{"formula": "As₅AlN₃P₃", "sg": "P3m1", "xc": "PET-OMat-S (machine-learned potential)", "cell volume per atom [Å3/atom]": 21.0}
{"formula": "LiYSeTe", "sg": "P3m1", "xc": "WC", "cell volume per atom [Å3/atom]": 27.6}
{"formula": "Ba₄CdTe₅", "sg": "I4/mmm", "xc": "GGA-PBEsol", "cell volume per atom [Å3/atom]": 39.3}
{"formula": "Pd", "sg": "Fm-3m", "case": "+1.2% uniaxial strain along [110]", "expt.": "unstrained Pd (Fm-3m): volume = 14.75 Å³/atom (diffraction)", "xc": "MACE-MPA-0 (machine-learned potential)", "cell volume per atom [Å3/atom]": 15.6}
{"formula": "SrPtCu", "sg": "P-6m2", "xc": "r²SCAN", "cell volume per atom [Å3/atom]": 22.4}
{"formula": "Fe₆Co₂NiSi₃", "sg": "Imm2", "xc": "SevenNet-0 (machine-learned potential)", "cell volume per atom [Å3/atom]": 11.1}
{"formula": "Ca₃MgC₄N₈", "sg": "R3̄m", "xc": "PET-OMAD-S (machine-learned potential)", "cell volume per atom [Å3/atom]": 13.3}
{"formula": "TaAu", "sg": "Pm-3m", "case": "1 + 1 superlattice", "xc": "SCAN", "cell volume per atom [Å3/atom]": 17.3}
{"formula": "Pd₃Ga₂B", "sg": "Pmm2", "xc": "HSE", "cell volume per atom [Å3/atom]": 13.9}
{"formula": "TiIrCoGe", "sg": "I4̄m2", "case": "+2% strain applied along the [001] axis", "xc": "PET-OMat-S (machine-learned potential)", "cell volume per atom [Å3/atom]": 13.7}
{"formula": "GaSb", "case": "-1% (001) biaxial strain", "xc": "GGA-PBEsol", "cell volume per atom [Å3/atom]": 28.2}
{"formula": "BSi₂As", "sg": "I4̄2d", "case": "+1% (100) biaxial strain", "xc": "HSE", "cell volume per atom [Å3/atom]": 16.4}
{"formula": "ScI₃", "sg": "R3̄", "xc": "PET-OMat-S+D3(BJ) (machine-learned potential)", "cell volume per atom [Å3/atom]": 37.2}
{"formula": "GaAl₃As₂PSb", "sg": "Pm", "case": "-1% (001) biaxial strain", "xc": "GGA-PBEsol", "cell volume per atom [Å3/atom]": 23.3}
{"formula": "Ca5B3O9F", "sg": "Cm", "case": "at 6 GPa", "expt.": "Ca5B3O9F (Cm) at ambient pressure: volume = 12.59 Å³/atom (diffraction)", "xc": "GGA-PBEsol", "cell volume per atom [Å3/atom]": 11.7}
{"formula": "MnIr₈", "sg": "I4/mmm", "xc": "MACE-MPA-0 (machine-learned potential)", "cell volume per atom [Å3/atom]": 14.2}